Within HSE06, tetragonal Ga2 Mg1 Se4 (space group P4̄2m, #111) is found to have a lowest zone-centre optic mode frequency (negative when imaginary) of 82.01 cm-1.

tetragonal Cd1 Hg2 Te4 Zn1 (space group P4̄m2, #115) (ε_biax = -1% in the (110) plane) was studied in HSE06, where its lattice constant a equals 4.568 Å, its lattice parameter c equals 12.81 Å, its crystallographic density Dx equals 6.769 g cm⁻³, its mean NN distance equals 2.773 Å, its minimum first-shell distance around Zn equals 2.690 Å and its longest Zn–neighbour distance in the first coordination sphere equals 2.690 Å.

δ-AuSn (space group P6₃/mmc, #194) was studied in HSE06 (remark: without LO-TO splitting), where its ω_max(Γ) equals 153 cm-1.

tetragonal Nb2 P1 Si1 (space group P4mm, #99) was studied in PBEsol, where its ρ0λ averaged over transport directions equals 13.75 10⁻¹⁶ Ω m², its ab-plane ρ × λ equals 10.70 10⁻¹⁶ Ω m², its c-axis resistivity–mean free path product equals 31.99 10⁻¹⁶ Ω m², its ν (Hill average) equals 0.266, its polycrystalline P-wave velocity equals 6.536 km/s and its polycrystalline transverse sound velocity equals 3.691 km/s.

Within HSE06, Pt3AuAl8 (space group Pm-3m) (remark: doubtful) is found to have an E_mix (ref. AuAl₂ and PtAl₂, both Fm3̄m) of -2.265 meV/atom.

VZr2Se6 (space group P-31m) was studied in rVV10, where its net magnetization equals 0.13 μB per atom.

Within LDA, CsK2Cu3As2 (space group R-3m) is found to have a calculated energy band gap of 1.12 eV.

Within r2SCAN, W3VGeSi7 (space group P4mm) is found to have a phonon resistivity ρph perpendicular to c at T = 300 K of 19.48 uOhm cm, an e-ph resistivity at 300 K (I ∥ c) of 49.82 uOhm cm, an e-ph coupling constant of 0.191 and an electron mean free path at 300 K of 15.93 nm.

Ta2Al (space group P63/mmc) was studied in rev-vdW-DF2, where its average volume per atom equals 17.0 Å³ per atom.

Within PET-OMat-S (machine-learned potential), tetragonal Cu1 Mg4 Ni1 (space group I422, #97) is found to have a G_VRH of 25.99 GPa, a Young's modulus E in the Hill approximation of 67.72 GPa, a c11 of 80.35 GPa, a c12 of 58.52 GPa, a c13 of 34.51 GPa and a c33 of 99.07 GPa.

Within r2SCAN, tetragonal Cu1 Pd3 Zn2 (space group P4/mmm, #123) is found to have a c-axis resistivity–mean free path product of 15.71 10⁻¹⁶ Ω m².

monoclinic Ba1 Pb2 Sn1 Te4 (space group P2/m, #10) was studied in r2SCAN, where its crystallographic density Dx equals 6.686 g cm⁻³, its mean NN distance equals 3.279 Å, its lattice constant a equals 8.116 Å, its b-axis lattice constant equals 4.693 Å, its lattice parameter c equals 8.163 Å and its lattice angle β of the conventional cell equals 109.4 deg.

tetragonal Al1 N2 Sc1 (space group I4₁/amd, #141) (ε_biax = -1.5% in the (110) plane) was studied in PBEsol (remark: doubtful), where its relative permittivity εr (electronic contribution, averaged over directions) equals 8.046 and its n_avg (long-wavelength limit, mean over directions) equals 2.837.

Within r2SCAN, cubic Mo1 Nb1 W2 (space group F4̄3m, #216) is found to have an e-ph coupling constant of 0.243 and an electron mean free path at 300 K of 17.73 nm.

monoclinic Ga2 In2 S1 Se3 (space group Pm, #6) was studied in optB86b-vdW, where its harmonic average of the effective mass of holes over crystal directions equals 0.232 m_0.

Within r2SCAN, rhombohedral Li2 O6 Si1 Te1 (space group R3, #146) is found to have an average volume per atom of 9.8 Å³ per atom.

Ga7N2P4As (space group R3m) was studied in HSE06, where its formation enthalpy equals -0.27 eV/atom.

cubic N1 Ti1 (space group Pm3̄m, #221) was studied in PBEsol+DMFT, where its largest long-lived d-shell local moment in the paramagnetic state equals 0.127 Bohr magnetons, its maximum instantaneous local moment of a d shell equals 1.438 Bohr magnetons and its effective mass enhancement equals 1.136.

Within PBEsol, Pb3CdSnS5 (space group R3m) (+0.5% uniaxial strain along [0001]) (remark: without LO-TO splitting) is found to have an ω_max(Γ) of 241 cm-1.

Within PBEsol, orthorhombic Al3 Cu2 Hf1 Ni1 Y2 (space group Amm2, #38) is found to have a lowest zone-centre optic mode frequency (negative when imaginary) of 102.5 cm-1, an e-ph coupling constant of 0.509 and an electron mean free path at 300 K of 3.293 nm.

rhombohedral Se2 Ta1 (space group R3̄m, #166) was studied in rVV10, where its average volume per atom equals 23.2 Å³ per atom. In the lab, Se2 Ta1 (P63/mmc) shows a volume of 21.75 Å³/atom (diffraction).

Within r2SCAN, chalcopyrite InGaP₂ (space group I4̄2d, #122) is found to have a calculated minimum vertical band gap of 1.591 eV. In the lab, Ga0.5In0.5P (alloy, F-43m) shows a band gap of 1.9 eV (298 K, direct, random alloy (disordered Ga/In)).

Within r2SCAN+D3(BJ), trigonal S7 Sn3 Te1 Ti1 (space group P3m1, #156) is found to have a lowest zone-centre optic mode frequency (negative when imaginary) of 17.56 cm-1.

Within HSE06, CsCl-type LiPd (space group Pm-3m) is found to have a calculated energy band gap of 0.00 eV.

CdI2-type HfSe₂ (-1.6% [112̄0] uniaxial strain) was studied in LDA, where its calculated minimum vertical band gap equals 1.159 eV. As measured, unstrained HfSe2 (1T, P-3m1) has a smallest direct gap of 2.02 eV (reflectivity).

Within PBEsol, RbScTe2 (space group P63/mmc) (+1.6% biaxial strain in the (0001) plane) is found to have a low-frequency dielectric constant of 16.3.

AlB4N5 (space group Imm2) (+2% biaxial strain in the (001) plane) was studied in HSEsol, where its calculated energy band gap equals 4.40 eV.

tetragonal Al4 P1 Sb3 (space group I4̄2m, #121) was studied in r2SCAN (remark: without LO-TO splitting), where its ω_max(Γ) equals 388 cm-1.

TaNbAl4 (space group F-43m) was studied in r2SCAN, where its density of electronic states g(E) within roughly 0.2 eV on either side of the Fermi level equals 0.620 states/eV per atom, its intraband plasma frequency ωp (isotropic average) equals 5.142 eV and its ρ0λ averaged over transport directions equals 10.49 10⁻¹⁶ Ω m².

Within vdW-DF2, cubic Hg1 Mg2 Sn1 (space group Fm3̄m, #225) is found to have an average volume per atom of 25.2 Å³ per atom.

orthorhombic Br1 H4 I1 Na2 O2 (space group Pmm2, #25) was studied in r2SCAN+D3(BJ)-ATM, where its formation enthalpy equals -1.36 eV/atom.

Within PET-MAD-S 1.6 (machine-learned potential), Mg2SiSn (space group I4/mmm) is found to have a lowest zone-centre optic mode frequency (negative when imaginary) of 55.78 cm-1.